r2SCAN+rVV10 gives Ni2SbP [P212121] an atomic volume of 14.9 Å³/atom.
r2SCAN+rVV10 gives Mg2In5Sb7 [Imm2] an atomic volume of 34.3 Å³/atom.
r²SCAN predicts that In4B [C2/m] has an atomic volume of 22.4 Å³/atom.
r²SCAN gives BaTa3GaN [P4/nmm] an atomic volume of 22.4 Å³/atom.
r2SCAN+rVV10 predicts that vanadia (V2O5) [Cm] has an atomic volume of 12.6 Å³/atom. As measured, V2O5 (Pmmn) has a volume of 12.65 Å³/atom (diffraction).
r²SCAN predicts that YAuF6 [P4/mnc] has an atomic volume of 14.5 Å³/atom.
r²SCAN predicts that Mg3RuO5 [C2/m] has an atomic volume of 10.5 Å³/atom.
GGA-PBEsol predicts that Sc2WNiOs4B2 [P4/mbm] has an atomic volume of 13.0 Å³/atom.
r2SCAN+rVV10 predicts that SnS3 [P21/m] has an atomic volume of 31.3 Å³/atom.
r2SCAN+rVV10 gives K2V2S5 [C2/c] an atomic volume of 22.6 Å³/atom.
r²SCAN gives YAg3PdO4 [Cmce] an atomic volume of 14.6 Å³/atom.
r²SCAN predicts that YFe5P3 [Pnma] has an atomic volume of 13.3 Å³/atom.
r2SCAN+rVV10 gives Fe2(S2)(SO4)2·22H2O [P-1] an atomic volume of 9.1 Å³/atom.
r²SCAN predicts that AlB3N4 [P-43m] has an atomic volume of 7.0 Å³/atom.
r2SCAN+rVV10 predicts that Pt2TeSe4 [C2/m] (ISPIN = 1) has an atomic volume of 22.7 Å³/atom.
r2SCAN+rVV10 gives Ga2GeTe4 [P-3m1] an atomic volume of 30.9 Å³/atom.
r²SCAN predicts that Cu2Mg3ZnO6 [C2/m] has an atomic volume of 9.6 Å³/atom.
r²SCAN gives TiNiGe half-Heusler an atomic volume of 14.8 Å³/atom.
r²SCAN predicts that MnCu2 [Pbcm] has an atomic volume of 12.4 Å³/atom.
r²SCAN predicts that Cu2Fe3CrO8 [P2221] has an atomic volume of 10.3 Å³/atom.
r2SCAN+rVV10 gives RuWO6 [C2/m] an atomic volume of 17.6 Å³/atom.
r²SCAN predicts that V5Ru2Pt3 [C2/m] has an atomic volume of 13.8 Å³/atom.
r²SCAN gives FeHfTe2 [P3m1] an atomic volume of 27.9 Å³/atom.
r²SCAN predicts that chalcopyrite ZnGeSb2 [I-42d] has an atomic volume of 28.5 Å³/atom.